First-principles data

Calculations on Ti2SeS [Imm2] with GFN1-xTB (tight binding) yield a D(E) averaged from about 0.2 eV below to about 0.2 eV above EF of 2.759 states/eV per atom and an avg. Fermi velocity vF of 0.513 10⁵ m/s.
Calculations on monoclinic cesium hydrogen sulfate (biaxially strained by -1.5% in the (100) plane, cell otherwise fixed) with PBE+D3(BJ) yield a CBM effective mass of 0.48 m₀.
Calculations on PbNbAsO6 [P312] with HSE06@PBE yield a calculated bandgap energy of 2.63 eV.
Calculations on Pt3CoGeSi3 [Pm] with PET-OMat-S (machine-learned potential) yield a GH of 69.64 GPa, a Young's modulus E in the Hill approximation of 183.6 GPa, a Poisson's ratio (Hill) of 0.318, an aggregate compressional wave velocity VP of 4.814 km/s, a transverse elastic wave velocity in the polycrystal of 2.487 km/s and a ΘD (elastic) of 337.9 K.
Calculations on tetragonal lead titanate [P4mm] with PBE+U yield a bulk modulus K of 60 GPa. In experiments on it, the bulk modulus is 82.4 GPa (tetragonal perovskite, 298 K, Birch-Murnaghan fit with K0' fixed at 4, high-pressure X-ray diffraction).
Calculations on Li2Bi2SO3 [Imm2] with revTPSS yield a calculated bandgap energy of 1.44 eV.
With PBEsol, we obtain for theta-alumina a ΘD (elastic) of 836.2 K. Experiment gives Al2O3 (α, R-3c) a Debye temperature of 1050 K (approximate value).
With PBEsol, we obtain for TlAlSb2 [P-4m2] a bulk modulus K of 44 GPa.
With PBE, we obtain for antifluorite lithium telluride (uniaxially strained by +2.25% along [001]) a volumetric mass density of 3.361 g/cc, a mean NN distance of 2.832 Å, a shortest Li nearest-neighbour distance of 2.832 Å, a maximum first-shell bond length around lithium of 2.832 Å and a strain averaged over the two transverse directions of -0.548 %. In the lab, unstrained Li2Te (fluorite, Fm-3m) shows a density of 3.39 g/cm³ (X-ray).
With PBE+D3(BJ), we obtain for niobium pentoxide [P21/m] (uniaxially strained by -2.4% along [100]) (remark: doubtful) a CBM effective mass of 1.06 m₀. Measurements on Nb2O5 (α) find an electron mass of 4 m_e (oxygen-deficient, n-type, Seebeck effect).
Calculations on PtPdGeSi [Pm] with PET-OMAD-S (machine-learned potential) yield a volume of 15.3 A^3/atom.
With PET-OMAD-S (machine-learned potential), we obtain for Ca2La [Fd-3m] (remark: without LO-TO splitting) an ω_max(Γ) of 326 1/cm.
With LDA, we obtain for alpha-GaPO4 [P3121] (+3.6% biaxial strain in the (0001) plane) a volume of 13.0 A^3/atom. Measurements on unstrained GaPO4 (P3121) find a volume of 12.74 Å³/atom (293 K, diffraction).
With r2SCAN, we obtain for BaLaAg10 [Pmmm] a D(E) averaged from about 0.4 eV below to about 0.4 eV above EF of 0.433 states/eV per atom.
With PBE, we obtain for ordered Ta0.4Nb0.6N [P-6m2] a GH of 225.6 GPa, a Young's modulus E in the Hill approximation of 548.9 GPa, a c11 of 595.2 GPa, a c12 of 199.6 GPa, a c13 of 136.1 GPa and a c33 of 780.2 GPa.
With MACE-MPA-0 (machine-learned potential), we obtain for tetrairon nitride [R-3m] an E_form of 0.13 eV/atom. As measured, Fe4N (Pm-3m) has a formation enthalpy of -2.6 kcal/mol, or -0.0225 eV/atom (298 K).
With r2SCAN, we obtain for ordered In0.5Ga0.5N [P3m1] (biaxial ε∥ = -0.75%, (0001) plane) a lowest optical-branch frequency at the BZ center (negative for an imaginary mode) of 102.2 1/cm.
With PBE, we obtain for ordered Ge0.5Si0.5O2 [Pc] (uniaxially strained by +1% along [010]) a CBM effective mass of 0.63 m₀.
With PBE, we obtain for a two-dimensional (2D) nanosheet of ScSbSe2Te (remark: doubtful) an E_vac − E_CBM of 4.28 eV.
With PBEsol, we obtain for CrTaO4 [I41md] a hole effective mass (harmonic mean over directions) of 1.798 m₀ and a maximum spin magnetic moment on a single atom of 2.740 μ_B.
Calculations on Cu3PdN [Pm-3m] (biaxial ε∥ = -1.5%, (110) plane) with PBEsol yield a calculated bandgap energy of 0.00 eV.
With SevenNet-0 (machine-learned potential), we obtain for tungsten diarsenide [P6222] (remark: without LO-TO splitting) an ω_max(Γ) of 200 1/cm.
With PBE, we obtain for ordered Mg0.25Zn0.75O [I-42m] (biaxial ε∥ = +1.5%, (100) plane) an E(ε) − E(0) of 1.634 meV atom⁻¹ and an average in-plane stress (tensile positive) of 1.428 GPa.
Calculations on α-lead(II) oxide [P4/nmm] with r2SCAN+rVV10 yield a CBM effective mass of 0.32 m₀.